Simulation summary

orthorhombic MgLa₃N [Pmmm], -3% biaxial (010) strain at constant perpendicular cell length; GGA-PBEsol; average DOS within approximately ±0.2 eV of the Fermi level 1.048 states/eV per atom; strain energy 14.23 meV atom⁻¹; average in-plane normal stress (+ tensile, − compressive) -2.951 GPa
tetragonal Fe₅GaSn₂ [I4/mmm]; GGA-PBEsol; density 9.256 g/cm^3; mean NN distance 2.584 Å; lattice parameter a 5.706 Å; c 6.462 Å; average nearest-neighbor distance at the 8-coordinate Sn site 2.584 Å
tetragonal AgAu₂PSe₄ [I4̄2m]; LDA; cell volume per atom 24 Å3/atom
tetragonal C₄H₁₂I₂CuN₂₀ [P4nc]; r²SCAN+D3(BJ); cell volume per atom 12 Å3/atom
trigonal In₂Al₄As₅P [P3m1], in the unit cell of Ga₂Al₄As₅P; SevenNet-l3i5 (machine-learned potential); C44 18.72 GPa; Poisson's ratio (Hill) 0.365; longitudinal sound velocity vl (polycrystalline) 5.062 km s⁻¹; aggregate shear-wave velocity VS 2.336 km s⁻¹; Debye temperature from elastic wave velocities 275.1 K
monoclinic GaNbO₄ [C2/m], (001) plane strained biaxially by +3%; r²SCAN; lattice parameter a 12.89 Å; b lattice parameter 3.910 Å; c 6.521 Å; density 4.827 g/cm^3; mean NN distance 1.900 Å; shortest Nb nearest-neighbour distance 1.799 Å [experimental value: GaNbO4 (C2/m): a = 12.66, b = 3.792, c = 6.615 Å (diffraction, on the paper's own axes)]
cubic CoAu₇ [Fm3̄m]; GGA-PBEsol (remark: not the ground state); bulk modulus 168 GPa
TaWS2Se2 [R3m]; rev-vdW-DF2; average DOS within approximately ±0.2 eV of the Fermi level 0.442 states/eV per atom